Formula & Symmetry & System & experiment & Method & Remark & Result \\
\hline
V3PN & Cmcm & - & electron–phonon coupling constant 0.55 (polycrystal, by McMillan's formula, McMillan formula from Tc and Debye temperature) & r2SCAN & not checked against measurements & λ_ep 0.775; λ_tr along the a axis 0.904; transport e-ph coupling strength in the b direction, λ_tr,b 0.746; c-axis transport electron–phonon coupling constant 0.762; Allen-Dynes logarithmic average phonon frequency 23.3 meV \\
ZrAu3 & #59 & with the a axis shorter than b & - & r2SCAN & not checked against measurements & λ_ep 0.465; λ_tr along the a axis 0.458; transport e-ph coupling strength in the b direction, λ_tr,b 0.518; c-axis transport electron–phonon coupling constant 0.513; Allen-Dynes logarithmic average phonon frequency 9.23 meV \\
B2 rhodium aluminide & #221 & - & - & r2SCAN+SOC & not checked against measurements & λ_ep 0.116; λ_tr 0.101; Allen-Dynes logarithmic average phonon frequency 21.2 meV \\
Fe2P-type dipalladium silicide & - & - & - & r2SCAN & not checked against measurements; the phonons aren't converged & λ_ep 0.363; λ_tr along the a axis 0.391; c-axis transport electron–phonon coupling constant 0.432; Allen-Dynes logarithmic average phonon frequency 9.05 meV \\
MgCu2 & Fd-3m & - & - & RPBE & not checked against measurements & λ_ep 0.226; λ_tr 0.213; Allen-Dynes logarithmic average phonon frequency 16.2 meV \\
AuAl & #11 & - & - & RPBE & not checked against measurements & λ_ep 0.424; λ_tr along a (xx) 0.422; transport electron–phonon coupling strength λ_tr^yy, y along b 0.462; λ_tr (zz) 0.457; Allen-Dynes logarithmic average phonon frequency 9.23 meV \\
CrB-type niobium monoboride & - & - & - & PBEsol & not checked against measurements & λ_ep 0.230; λ_tr along the a axis 0.224; transport e-ph coupling strength in the b direction, λ_tr,b 0.232; c-axis transport electron–phonon coupling constant 0.224; Allen-Dynes logarithmic average phonon frequency 35.3 meV \\
ε1-tricopper germanide & #59 & with the a axis shorter than b & - & r2SCAN & not checked against measurements & λ_ep 0.309; λ_tr along the a axis 0.324; transport e-ph coupling strength in the b direction, λ_tr,b 0.328; c-axis transport electron–phonon coupling constant 0.336; Allen-Dynes logarithmic average phonon frequency 14.8 meV \\
Li2RhGa & #216 & - & - & RPBE & not checked against measurements & λ_ep 0.296; λ_tr 0.308; Allen-Dynes logarithmic average phonon frequency 15.7 meV \\
A15 Mo3Sn & - & - & - & r2SCAN & not checked against measurements & λ_ep 0.476; λ_tr 0.465; Allen-Dynes logarithmic average phonon frequency 20.4 meV \\
ScPd & Pm-3m & - & - & r2SCAN & not checked against measurements & λ_ep 0.336; λ_tr 0.439; Allen-Dynes logarithmic average phonon frequency 11.2 meV \\
LiCu2Ge & Fm-3m & - & - & r2SCAN & not checked against measurements & λ_ep 0.375; λ_tr 0.383; Allen-Dynes logarithmic average phonon frequency 12.7 meV \\
L12 ScPd3 & #221 & - & - & r2SCAN & not checked against measurements & λ_ep 0.250; λ_tr 0.269; Allen-Dynes logarithmic average phonon frequency 13.0 meV \\
delta′-Al3Li & #221 & - & - & r2SCAN & not checked against measurements & λ_ep 0.376; λ_tr 0.341; Allen-Dynes logarithmic average phonon frequency 27.0 meV \\
LiPtGa2 & #225 & - & - & r2SCAN+SOC & not checked against measurements & λ_ep 0.503; λ_tr 0.491; Allen-Dynes logarithmic average phonon frequency 11.0 meV \\
YPd & Cmcm & - & - & RPBE & not checked against measurements & λ_ep 0.254; λ_tr along the a axis 0.254; transport e-ph coupling strength in the b direction, λ_tr,b 0.261; c-axis transport electron–phonon coupling constant 0.260; Allen-Dynes logarithmic average phonon frequency 10.7 meV \\
LuRu & Pm-3m & - & - & r2SCAN+SOC & not checked against measurements & λ_ep 0.384; λ_tr 0.358; Allen-Dynes logarithmic average phonon frequency 13.0 meV \\
C15 ZrMo2 & - & - & - & r2SCAN+SOC & not checked against measurements & λ_ep 0.290; λ_tr 0.301; Allen-Dynes logarithmic average phonon frequency 18.9 meV \\
MgAg2Zn & #225 & - & - & PBEsol & not checked against measurements & λ_ep 0.309; λ_tr 0.321; Allen-Dynes logarithmic average phonon frequency 10.3 meV \\
Pt2Mo-type VNi2 & - & - & - & r2SCAN & not checked against measurements & λ_ep 0.394; λ_tr along the a axis 0.533; transport e-ph coupling strength in the b direction, λ_tr,b 0.388; c-axis transport electron–phonon coupling constant 0.439; Allen-Dynes logarithmic average phonon frequency 22.2 meV \\
B2 TiRe & - & - & - & RPBE & not checked against measurements & λ_ep 0.362; λ_tr 0.356; Allen-Dynes logarithmic average phonon frequency 16.7 meV \\
CaNiN (calcium nickel nitride) & #131 & - & - & RPBE & not checked against measurements & λ_ep 0.0686; λ_tr along the a axis 0.0688; c-axis transport electron–phonon coupling constant 0.0791; Allen-Dynes logarithmic average phonon frequency 29.7 meV \\
niobium tin carbide MAX phase & - & - & - & r2SCAN & not checked against measurements & λ_ep 0.468; λ_tr along the a axis 0.498; c-axis transport electron–phonon coupling constant 0.528; Allen-Dynes logarithmic average phonon frequency 22.8 meV \\
YRh2Si2 & #139 & - & - & RPBE & not checked against measurements & λ_ep 0.323; λ_tr along the a axis 0.349; c-axis transport electron–phonon coupling constant 0.331; Allen-Dynes logarithmic average phonon frequency 22.3 meV \\
YCo2Si2 & I4/mmm & - & - & r2SCAN & not checked against measurements & λ_ep 0.171; λ_tr along the a axis 0.191; c-axis transport electron–phonon coupling constant 0.197; Allen-Dynes logarithmic average phonon frequency 26.8 meV \\
D022 VNi3 & I4/mmm & - & - & PBEsol & not checked against measurements & λ_ep 0.191; λ_tr along the a axis 0.206; c-axis transport electron–phonon coupling constant 0.190; Allen-Dynes logarithmic average phonon frequency 25.2 meV \\
tetragonal tin monophosphide & - & - & - & r2SCAN+SOC & not checked against measurements & λ_ep 0.373; λ_tr along the a axis 0.439; c-axis transport electron–phonon coupling constant 0.369; Allen-Dynes logarithmic average phonon frequency 18.0 meV \\
ScNi2Si2 & #139 & - & - & r2SCAN & not checked against measurements & λ_ep 0.356; λ_tr along the a axis 0.390; c-axis transport electron–phonon coupling constant 0.410; Allen-Dynes logarithmic average phonon frequency 21.9 meV \\
Nb & Im-3m & - & electron–phonon coupling constant 1.04 (bcc, tunnelling, proximity electron tunneling spectroscopy) & r2SCAN+SOC & not checked against measurements; the phonons aren't converged & λ_ep 1.65; λ_tr 1.49; Allen-Dynes logarithmic average phonon frequency 10.5 meV \\
Heusler ScCu2In & #225 & - & - & RPBE & not checked against measurements & λ_ep 0.295; λ_tr 0.326; Allen-Dynes logarithmic average phonon frequency 12.5 meV \\
CsCl-type LuPd & Pm-3m & - & - & r2SCAN & not checked against measurements & λ_ep 0.289; λ_tr 0.353; Allen-Dynes logarithmic average phonon frequency 9.17 meV \\
Y2Rh3Ge & R-3m & - & - & RPBE & not checked against measurements & λ_ep 0.458; λ_tr along the a axis 0.433; c-axis transport electron–phonon coupling constant 0.469; Allen-Dynes logarithmic average phonon frequency 12.6 meV \\